| Formula | Space group | Case | Theory | Remark | Result | measured |
|---|---|---|---|---|---|---|
| LaAu3 | P63/mmc | - | PET-MAD-S 1.6 (machine-learned potential) | - | cell volume per atom 23 A^3/atom | - |
| rhombohedral Pb₂SeTe | R3̄m, rhombohedral | neutral interstitial oxygen, 28 atoms/cell | HSE06@PBE | - | theoretical largest gap near EF 0.845 eV; theoretical energy gap between occupied and unoccupied states 0.845 eV | undoped PbSe0.5Te0.5 (alloy, Fm-3m): band gap = 0.3 eV (300 K, optical gap) |
| trigonal Ge₆SiC | P3m1, trigonal | substitutional phosphorus on the germanium site (site 5 of 6), 1/24 substitution | GFN1-xTB (tight binding) | - | density of states within about 0.4 eV of the Fermi energy 0.159 states/eV per atom | - |
| tetragonal PtNiSi₂ | P4mm, tetragonal | (110) slab, 9.2 Å thick | PBEsol | - | surface energy 0.9 J/m² | - |
| cubic Ti₂C (dititanium carbide) | Fd3̄m, cubic | (001) slab, 8.5 Å thick | PBEsol | - | work function Φ 3.9 eV | - |
| hexagonal WN₂ (tungsten dinitride) | P6₃/mmc, hexagonal | (112̄0) slab, 7.3 Å thick | PBEsol | - | surface energy 3.7 J/m² | - |
| tetragonal HfTiN₂ | P4/nmm, tetragonal | - | PBE | - | density of states within about 0.4 eV of the Fermi energy 0.385 states/eV per atom | - |
| tetragonal RhPt | P4/mmm, tetragonal | (101) slab, 11.3 Å thick | PBE | - | density of states within about 0.2 eV of the Fermi energy 1.917 states/eV per atom | - |
| monoclinic BiSb₃Te₆ | Cm, monoclinic | 2D sheet, 1 layer thick | PBE+D3(BJ) | - | cleavage energy Ecl 0.5 J/m² | - |
| Sr3ZrTi2O9 | P-3m1 | - | mBJ | - | theoretical band gap 3.2 eV | - |
| orthorhombic TiTaAl₄ | Imma, orthorhombic | - | PBE | - | density of states within about 0.4 eV of the Fermi energy 0.480 states/eV per atom | - |
| chalcopyrite cadmium germanium diarsenide | - | (110) slab, 6.3 Å thick | HSE06+D3(BJ) | - | valence band maximum below the vacuum level 5.5 eV | - |
| trigonal Cd₂HgSeTe₂ | P3m1, trigonal | - | HSEsol | - | theoretical band gap 0.4 eV | - |
| orthorhombic CoB (cobalt monoboride) | Pnma, orthorhombic | - | MACE-MPA-0 (machine-learned potential) | - | cell volume per atom 8 A^3/atom | volume = 7.86 Å³/atom (diffraction) |
| rhombohedral MgZrN₂ | R3̄m, rhombohedral | (101̄0) slab, 4.7 Å thick | PET-OMAD-S (machine-learned potential) | - | surface energy 2.6 J/m² | - |
| cubic K₃SbS₄ (potassium tetrathioantimonate) | I4̄3m, cubic | - | PW91 | - | theoretical band gap 2.2 eV | - |
| hexagonal LuThAl₆ | P6̄m2, hexagonal | (112̄0) slab, 6.3 Å thick | r2SCAN+D3(BJ)-ATM | - | density of states within about 0.2 eV of the Fermi energy 0.702 states/eV per atom | - |
| CaF2-type cobalt disilicide | - | (111) slab, 15.3 Å thick | PBE | doubtful: it includes the strain energy of another functional's geometry | surface energy 1.5 J/m² | - |
| w-indium mononitride | - | - | PET-OMAD-S (machine-learned potential) | - | cell volume per atom 16 A^3/atom | volume = 15.39 Å³/atom (diffraction) |
| hexagonal Li₂SrHfGe₂ | P6̄2m, hexagonal | neutral strontium vacancy, 36 atoms/cell | PBE | doubtful: the result may have an error that comes from the set-up or the analysis | avg. 1NN radial relaxation around the defect (+ outward, − inward) -0.013 Å | - |
| Zr₂Ag | - | (001)-oriented film, ≈12 Å thick, Zr → Ti substitution at the outermost Zr sites | optB86b-vdW | - | max. atomic spin moment ms 1.236 Bohr magnetons | - |
| BN | Fmm2 | O substituting for N, 1 in 12 | rev-vdW-DF2 | - | length of lattice vector a 2.504 Å; cell parameter along the b axis 6.220 Å; cell length c 4.363 Å; average bond length at the dopant site (3 nearest neighbors) 1.493 Å; per-atom volume change ΔV/V0 -5.016 % | - |
| tetragonal In₅As₃Sb₂ | I4̄m2, tetragonal | (100) slab, 6.7 Å thick | r²SCAN | - | mean nearest-neighbor separation 2.702 Å; z_max − z_min of the slab's atomic positions 5.199 Å; shortest interatomic contact 2.641 Å | - |
| ferroelectric sodium nitrite | - | (110) slab, 9.1 Å thick | HSE06@PBE | - | theoretical direct gap Eg,dir 4.520 eV | bulk NaNO2 (Imm2): optical gap = 3.22 eV (77 K, optical absorption onset) |
| galena (PbS) | Fm-3m | (110) surface, 12.5 Å film | PBE | - | valence band maximum below the vacuum level 4.3 eV | PbS (Fm-3m): ionisation energy = 5 eV (photoemission threshold) |
| HfZrSnS₆ | - | 2D sheet | HSE06@PBE | - | EA 5.6 eV | - |
| tetragonal Al₄As₃PO₁₆ | I4̄, tetragonal | - | PBEsol | doubtful: it includes the strain energy of another functional's geometry | enthalpy of mixing ΔH_mix from the I4̄ end members AlAsO₄ and AlPO₄ 1.855 meV atom⁻¹ | - |
| rhombohedral ScGaAlInO₆ | R3, rhombohedral | neutral aluminum antisite on the indium site, 40 atoms per supercell, pure elements as reference | r²SCAN | - | ΔEf -3.2 eV | - |
| tetragonal SnCd₂F₆ | I4/mmm, tetragonal | - | PBE | - | cell volume per atom 15 A^3/atom | - |
| tetragonal Ti₂Cd | I4/mmm, tetragonal | (110) slab, 8.1 Å thick | PBE | - | work function Φ 3.8 eV | - |
| rhombohedral GeC (germanium carbide) | R3̄m, rhombohedral | - | PET-OMat-S (machine-learned potential) | - | cell volume per atom 13 A^3/atom | - |
| B2 CoFe | Pm3̄m, cubic | (110) slab, 7.9 Å thick | r²SCAN | - | density of states within about 0.2 eV of the Fermi energy 0.417 states/eV per atom; spin polarization near the Fermi level -45.05 %; max. atomic spin moment ms 3.090 Bohr magnetons | - |